With GGA-PBE, we obtain for ZnSiS3 (space group R3c) (+1% uniaxial strain along [0001]) a volume of 17.4 Å³/atom. Calculations on Hf3Zr3SiC2N3 (space group Cm) (+0.8% biaxial strain in the (001) plane) with GGA-PBEsol yield a calculated band gap of 0.00 eV. With mBJ, we obtain for CdZn2O3 (space group I-4m2) (+0.75% biaxial strain in the (001) plane) a calculated smallest direct gap of 1.847 eV. Calculations on ZnCdIn4Se8 (space group C2, No. 5) (-0.5% uniaxial strain along [001]) with r²SCAN yield a mean electron effective mass of 0.15 m_e. Calculations on Cr2PBr2I (space group Pmm2, No. 25) with rev-vdW-DF2 yield a net magnetic moment of 1.00 μB/atom. Calculations on Ca2SbPO6 (space group Fm-3m) (at 4 GPa) with GGA-PBE yield a volume of 11.9 Å³/atom. With SevenNet-l3i5 (machine-learned potential), we obtain for MgZnO2 (space group Cm) a formation energy of -2.04 eV/atom. With PET-OMAD-S (machine-learned potential), we obtain for CaCdLi10 (space group P6/mmm, No. 191) an elastic constant C11 of 23.73 GPa, an elastic constant C12 of 11.59 GPa, an elastic constant C13 of 9.01 GPa, an elastic constant C33 of 24.54 GPa and an elastic constant C44 of -0.48 GPa. Calculations on ordered Mg0.75Zn0.25F2 (space group C2/m, No. 12) with HSE yield a calculated smallest direct gap of 8.284 eV. With PBE+rVV10L, we obtain for TaFeGe (space group P-62m, No. 189) a net magnetic moment of 0.05 μB/atom. Calculations on WMoSe3Te (space group P3m1, No. 156) (-2.4% biaxial strain in the (0001) plane) with r²SCAN+D3(BJ) yield a volume of 20.9 Å³/atom. Calculations on Li2Ag2Sn2Sb3As (space group Fmm2, No. 42) (-2.4% biaxial strain in the (100) plane, other dimensions held) with GGA-PBE yield an energy relative to the unstrained cell of 10.21 meV/atom and a mean in-plane stress, positive in tension of -2.601 GPa. Calculations on Cd2HgS3 (space group P3m1) (+2% biaxial strain in the (0001) plane) with PET-OMAD-S (machine-learned potential) yield a lowest optical phonon at the zone centre (negative if imaginary) of 26.33 cm⁻¹. Calculations on sinoite (disilicon dinitride oxide) (-1.6% biaxial strain in the (001) plane) with r²SCAN yield a mean electron effective mass of 0.46 m_e. With AM05, we obtain for Cu3SSe2 (space group P3m1, No. 156) (remark: doubtful: it includes the strain energy of another functional's geometry) a formation energy of -0.10 eV/atom. Calculations on Ni3Zn3Ge2 (space group Pmm2, No. 25) with GGA-PBEsol yield a calculated band gap of 0.00 eV. Calculations on NaNbN2 (space group R-3m, No. 166) (+2% biaxial strain in the (0001) plane) with SCAN yield a hole mass (harmonic mean over directions) of 0.306 m_e, an energy relative to the unstrained cell of 12.44 meV/atom and a mean in-plane stress, positive in tension of 8.810 GPa. Calculations on SnMoS4 (space group Imma) with GGA-PBEsol yield a formation energy of -0.47 eV/atom. With GGA-PBEsol, we obtain for β-PdCu a volume of 13.0 Å³/atom. Experimentally, it has a volume of 13.34 Å³/atom (diffraction). Calculations on dolomite-type MgCdC2O6 with GGA-PBE yield a lattice constant a of 4.846 Å, a lattice constant c of 15.85 Å, a density of 3.967 g/cm³ and a mean distance to the nearest neighbour of 1.485 Å. Experiment gives it a = 4.779, c = 15.688 Å (295 K, powder XRD). With HSE, we obtain for WCrS2Se2 (space group P3m1) (-1% biaxial strain in the (0001) plane) a calculated smallest direct gap of 1.050 eV. With GGA-PBEsol, we obtain for Al6P5As (space group P3m1, No. 156) a lattice constant a of 3.893 Å, a lattice constant c of 19.07 Å, a density of 2.599 g/cm³, a mean distance to the nearest neighbour of 2.374 Å, a shortest distance from Al to its first shell of neighbours of 2.368 Å and a longest distance from Al to its first shell of neighbours of 2.452 Å. Calculations on Bi2Al4O9 (space group Pbam) (-2.25% biaxial strain in the (001) plane, other dimensions held) with LAK yield a calculated band gap of 3.16 eV. With GGA-PBEsol, we obtain for MgZn2O3 (space group R3, No. 146) (+0.8% biaxial strain in the (0001) plane) a mean electron effective mass of 0.22 m_e. Calculations on TiMoN2 (space group P-3m1, No. 164) (+1% biaxial strain in the (0001) plane) with r²SCAN (remark: doubtful) yield a density of states within about 0.2 eV of the Fermi level of 0.320 states/eV per atom. With GGA-PBEsol, we obtain for niobium monophosphide (NbP) (space group I4_1md, No. 109) (-2.4% biaxial strain in the (100) plane, other dimensions held) an energy relative to the unstrained cell of 26.62 meV/atom and a mean in-plane stress, positive in tension of -11.86 GPa. With GGA-PBEsol, we obtain for ordered NiGe0.5Si0.5 (space group P2_1, No. 4) (-1% biaxial strain in the (001) plane) a density of states within about 0.2 eV of the Fermi level of 0.370 states/eV per atom, an energy relative to the unstrained cell of 1.112 meV/atom and a mean in-plane stress, positive in tension of -1.426 GPa. With rSCAN, we obtain for ScAl3N4 (space group Pm-3m) a calculated smallest direct gap of 2.593 eV. Calculations on Ni2CuSn (space group Ama2, No. 40) (+1.2% biaxial strain in the (001) plane) with GGA-PBEsol yield a volume of 13.0 Å³/atom. When unstrained Ni2CuSn (Fm-3m) is measured, the volume is 13.05 Å³/atom (diffraction). Calculations on ordered Cd0.5Zn0.5Se (space group P3m1, No. 156) with HSE06@PBE yield a calculated band gap of 1.62 eV. As measured, Cd0.5Zn0.5Se (alloy, F-43m) has a band gap of 2.1 eV (experimental value quoted from Adachi's 2009 compilation). Calculations on ScGaO3 (space group R32, No. 155) (-2.4% biaxial strain in the (0001) plane) with B3LYP+D3(BJ) yield a calculated band gap of 6.04 eV. Calculations on MnCr2O4 (space group I41md) (+3% biaxial strain in the (100) plane, other dimensions held) with PET-OMat-S (machine-learned potential) (remark: doubtful) yield an energy relative to the unstrained cell of 22.90 meV/atom and a mean in-plane stress, positive in tension of 9.998 GPa.